Formula  Space group  Theory  Result  observed
Na2CaSc2S5  R3m  r²SCAN+rVV10  atomic volume 21 A^3/atom  -
NaBaAs  P63/mmc  r²SCAN+rVV10  crystallographic density Dx 4.38 g cm⁻³; E_compound − E_competing phases 50 meV/atom; atomisation energy per atom 3.17 eV/atom  -
RbK2Mn2F7  I4/mmm  r²SCAN+U  ΔHf -3.0 eV/atom  -
PbThF6  P-6  r²SCAN with spin-orbit coupling  r2SCAN+SOC band gap 5.28 eV  -
GdPtBi  F-43m  r²SCAN+rVV10  shear modulus 46 GPa; elastic modulus 118 GPa  -
Fe3TiO6  P1  HSE  Heyd–Scuseria–Ernzerhof (HSE06) energy gap Eg 1.31 eV  -
LaI3  Cmcm  HSE  calculated band gap 2.6 eV  band gap 3.3 eV
BaNi2O6  P-31m  r²SCAN+U  crystallographic density Dx 4.93 g cm⁻³; E_compound − E_competing phases 292 meV/atom; density of states at the Fermi level 0.52 per eV per atom  -
ThAs  Fm-3m  r²SCAN+rVV10  atomic volume 27 A^3/atom  volume 26.62 Å³/atom (diffraction)
Ba3Ni2O4(PO4)2  P-3m1  r²SCAN+U  ΔHf -2.4 eV/atom  -
MnWO4  Cmcm  r²SCAN+U  largest atomic magnetic moment 4.20 μB; μ_0M_s 0.00 T; energetic preference for ferromagnetism over the lowest-lying alternative ordering -6 meV per magnetic atom  MnWO4 (P2/c): ordered moment 4.42 μB (for Mn)
LaGdCoAlO6  Pc  r²SCAN+U  atomic volume 11 A^3/atom  -